First-principles data

According to DFT (PBE), InN3Sc2 [P-3m1] (+2.4% biaxial strain in the (0001) plane, other dimensions held) has a mean distance to the nearest neighbour of 2.304 Å, a shortest distance from N to its first shell of neighbours of 2.284 Å and a longest distance from N to its first shell of neighbours of 2.368 Å.
At the BLYP level, RuNbO4 [Cmmm] (at 10 GPa) shows a density of states within about 0.2 eV of the Fermi level of 0.650 states/eV per atom.
At the vdW-DF2 level, monoclinic barium bismuthate [C2/m] shows a density of states within about 0.2 eV of the Fermi level of 0.136 states/eV per atom.
At the AM05 level, Cd2MgSe3 [P21] shows a calculated smallest direct gap of 1.214 eV.
According to DFT (PBE), rock-salt YN [Fm-3m] has a volume of 15 Å³/atom. In the lab, YN (Fm-3m) shows a volume of 14.65 Å³/atom (diffraction).
At the HSE06@PBE level, ZrSiO4 (zirconium orthosilicate) [I41/amd] shows a calculated smallest direct gap of 7.223 eV.
At the PET-MAD-S 1.6 (machine-learned potential) level, Ga2PSb [R3m] (at 8 GPa) (remark: without LO-TO splitting) shows a highest zone-center phonon frequency of 393 cm-1.
According to DFT (PBEsol), Fe3MnNi2Pd2 [P4mm] has a net magnetic moment of 1.8 μB/atom.
According to rev-vdW-DF2, La3Tl [Pm-3m] has a calculated band gap of 0.0 eV. Experiment gives La3Tl (Pm-3m) a band gap of 0 eV (L1_2, AuCu3 type, a metal, no gap).
According to HSE06 hybrid DFT, half-Heusler CoSbZr has a calculated smallest direct gap of 2.575 eV.
At the DFT-LDA level, WRuO4 [Cmmm] shows a calculated band gap of 0.0 eV.
At the MS2 level, GeO8Sn3 [C2/m] (-3% uniaxial strain along [100]) shows a calculated band gap of 1.0 eV.
At the MACE-MPA-0 (machine-learned potential) level, AgGaSeTe [Fmmm] shows a lowest optical phonon at the zone centre (negative if imaginary) of -59.52 cm⁻¹.
According to PET-OMat-S (machine-learned potential), Ag5Sr [P6/mmm] has a volume of 22 Å³/atom. In experiments on it, the volume is 21.29 Å³/atom (diffraction).
According to DFT (PBEsol), NiPtV [C2/c] (+2.4% biaxial strain in the (001) plane) has a density of states within about 0.2 eV of the Fermi level of 0.789 states/eV per atom, an energy relative to the unstrained cell of 21.43 meV/atom and a mean in-plane stress, positive in tension of 10.83 GPa.
According to rigid-ion Morse (force field), NiO [Fm-3m] (remark: not the ground state) has a longitudinal speed of sound in a polycrystal of 7.208 km/s, a transverse speed of sound in a polycrystal of 4.161 km/s and an elastic Debye temperature of 656.5 K. As measured, NiO (Fm-3m) has a longitudinal speed of sound of 6.58 km/s (298 K), a transverse speed of sound of 3.65 km/s (298 K) and a Debye temperature of 578 K (NaCl structure, from elastic constants, from measured elastic constants).